- HgInBr (F$\bar{4}$3m): SevenNet-l3i5 (machine-learned potential) (remark: without LO-TO splitting) highest phonon wavenumber at q = 0 (without LO–TO splitting) 27 cm⁻¹
- wurtzite zinc monosulfide (P6$_{3}$mc), uniaxial strain ε = +0.75% along [1$\bar{1}$00]: GGA-PBEsol (remark: without LO-TO splitting) highest phonon wavenumber at q = 0 (without LO–TO splitting) 336 cm⁻¹; vs measured: unstrained ZnS (F-43m): highest zone-centre phonon 277 cm⁻¹ (Raman scattering at room temperature)
- Lu$_{3}$GaAlN$_{5}$ (I4mm): GGA-PBEsol (remark: without LO-TO splitting) highest phonon wavenumber at q = 0 (without LO–TO splitting) 725 cm⁻¹
- alpha-VIr (Cmmm), -1% uniaxial strain along [100]: SevenNet-l3i5 (machine-learned potential) (remark: doubtful: it relaxed to a cell whose proportions differ from the given one's by over 8%; without LO-TO splitting) highest phonon wavenumber at q = 0 (without LO–TO splitting) 266 cm⁻¹
- Mo3Au2 (I4/mmm), on the lattice of Ta3Au2: HSE (remark: without LO-TO splitting) highest phonon wavenumber at q = 0 (without LO–TO splitting) 275 cm⁻¹
- Sc$_{2}$Pd$_{2}$Zn (Immm): MACE-MPA-0 (machine-learned potential) (remark: without LO-TO splitting) highest phonon wavenumber at q = 0 (without LO–TO splitting) 220 cm⁻¹
- AgCuF$_{6}$ (R$\bar{3}$): SevenNet-0 (machine-learned potential) (remark: without LO-TO splitting) highest phonon wavenumber at q = 0 (without LO–TO splitting) 397 cm⁻¹
- SrLaPt$_{2}$P$_{2}$ (P$\bar{3}$m1): vdW-DF-cx (remark: without LO-TO splitting) highest phonon wavenumber at q = 0 (without LO–TO splitting) 308 cm⁻¹
- CdZn3S3Se (R3m), +4.5% shear strain between [0001] and [11-20]: Stillinger-Weber (force field) (remark: without LO-TO splitting) highest phonon wavenumber at q = 0 (without LO–TO splitting) 460 cm⁻¹
- Pt$_{6}$GaSb (Fm$\bar{3}$m): r²SCAN (remark: without LO-TO splitting) highest phonon wavenumber at q = 0 (without LO–TO splitting) 193 cm⁻¹
- Ni$_{2}$TiAl (Fm$\bar{3}$m): GGA-PBEsol (remark: without LO-TO splitting) highest phonon wavenumber at q = 0 (without LO–TO splitting) 328 cm⁻¹
- Ta$_{3}$Rh$_{5}$ (Cmmm), (001) in-plane biaxial strain of -0.8%: HSE (remark: without LO-TO splitting) highest phonon wavenumber at q = 0 (without LO–TO splitting) 226 cm⁻¹